DFT results

With r²SCAN, we obtain for cubic BaNiO3 (Pm-3m) a total magnetic moment per atom of 0.3 Bohr magnetons per atom.
Calculations on geikielite (MgTiO3) (R-3) with r²SCANh yield a volume per atom of 10 A^3/atom. As measured, it has a volume of 10.25 Å³/atom (diffraction).
With r²SCAN, we obtain for monoclinic Y(OH)S (P2_1/m) a crystallographic density Dx of 3.69 g cm⁻³, a formation energy ΔEcp relative to the most competing phases of -15 meV per atom and a cohesive energy of the solid of 5.34 eV per atom.
Calculations on tetragonal Ba5In4Bi5 (P4nc) with r²SCAN+rVV10 yield a second-highest principal plasma energy divided by the highest of 0.97, a planar-surface αs of 53 %, a visible light transmittance of a film 10 nm thick of 26 %, a −ε′/ε″ (1550 nm) of 0.00, a R(1550 nm) of 43 % and a variation of reflectance R with polarisation at 1550 nm of 3 points.
Calculations on monoclinic Sr2PdCu (P2_1/m) with r²SCAN yield a compression modulus of 35 GPa.
With r²SCAN, we obtain for tetragonal Sc4Co3Al16 (P4/mmm) a calculated energy gap of 0.0 eV.
Calculations on monoclinic K5Bi2Sb2 (C2/m) with G₀W₀@r²SCAN yield an inelastic lifetime τ of 2 eV electrons in the G0W0 approximation of 3.1 fs, a single-shot GW inelastic MFP of excited electrons at 2 eV of 0.83 nm, a single-shot GW inelastic MFP of excited electrons at 5 eV of 0.6 nm, a G0W0 hole lifetime at 2 eV of 1.2 fs and a G0W0 hole inelastic mean free path at 2 eV of 0.3 nm.
With HSE06, with r²SCAN's spin-orbit correction, we obtain for tetragonal LiBa4CuO4(CO3)2 (I-42m) a calculated absorber energy bandgap (Eg) in the photodiode of 2.75 eV.
Calculations on monoclinic Cd2Sn2Sb3As (C2) with HSE (remark: without spin-orbit coupling) yield a calculated energy gap of 0.2 eV.
With r²SCAN, we obtain for post-perovskite CaIrO3 an elastic shear modulus of 82 GPa and an elastic modulus (E) of 214 GPa.
Calculations on monoclinic Sc5SiSe5 (Cm) with r²SCAN, from the optical spectrum yield a Drude plasma energy ħω_p of 2.80 eV.
Calculations on FeSi-type OsSi (P2_13) with r²SCAN yield an a-axis lattice thermal conductivity at room temperature (r2SCAN, phonon BTE) of 17.08 W/m·K, a b-axis κl at room temperature obtained by solving the BTE with the r²SCAN functional of 17.08 W/m·K, a r2SCAN BTE lattice thermal conductivity along c at room temperature of 17.08 W/m·K, a r2SCAN BTE mean free path Λ50 at 50% thermal conductivity accumulation at room temperature of 50.6 nm, an average LTC at room temperature excluding isotope scattering, from r2SCAN Boltzmann transport calculations of 17.37 W/m·K and a 4-phonon to total scattering rate ratio for heat-carrying modes (phonon BTE, r2SCAN, 300 K) of 5.5 %.
With r²SCAN, we obtain for cubic Rb2PbCl6 (Fm-3m) an elastic shear modulus of 7 GPa and an elastic modulus (E) of 18 GPa.
Calculations on monoclinic Tm4B6O15 (C2/c) with r²SCAN yield a formation energy from the elements of -3.2 eV per atom.
With phonons at Γ and the response to a field (r²SCAN), we obtain for tetragonal Ag2GaAlSe4 (I-4) a static dielectric constant εs (AMSET input) of 9.4 and an effective polar optical phonon energy of 27 meV.
With r²SCAN+U, we obtain for ilmenite-type MnSnO3 a compression modulus of 159 GPa. In experiments on MnSnO3 (perovskite, Pnma), the bulk modulus is 196 GPa (powder, isothermal, high-pressure phase, extrapolated to zero pressure, K' assumed 4, diamond anvil cell XRD).
With r²SCAN, we obtain for orthorhombic BaCu2SnSe4 (Ama2) an elastic shear modulus of 22 GPa and an elastic modulus (E) of 55 GPa.
With r²SCAN, we obtain for rhombohedral Sr3W2O9 (R-3c) a crystallographic density Dx of 6.89 g cm⁻³, a formation energy ΔEcp relative to the most competing phases of 70 meV per atom and a cohesive energy of the solid of 6.21 eV per atom.
Calculations on a rhombohedral YMoF6(01-12) slab (R-3) with r²SCAN+U yield an ionization energy of 6.8 eV.
Calculations on an orthorhombic PrGaTe2(131) slab (Cmcm) with r²SCAN+rVV10 yield a work function φ of 3.5 eV.
Calculations on rhombohedral Dy2Fe14Al3 (R-3m) with r²SCAN (remark: 4f moments left out) yield a total magnetic moment per atom of 1.8 Bohr magnetons per atom.
With HSE, we obtain for Cs3Na2I5 (Immm) a calculated Eg (direct) of 4.74 eV.
With r²SCAN+U with independent particles and r²SCAN+U's gap, we obtain for alpha-Cu3V2O8 (P-1) a polarization-dependent absorption edge shift of 0.41 eV, an independent-particle electronic dielectric constant of 5.49 and an absorption coefficient at 589 nm of 2.62 per μm.
Calculations on cubic Cu3As (Pm-3m) with r²SCAN yield a volume per atom of 13 A^3/atom. As measured, Cu3As (P-3c1) has a volume of 13.48 Å³/atom (diffraction).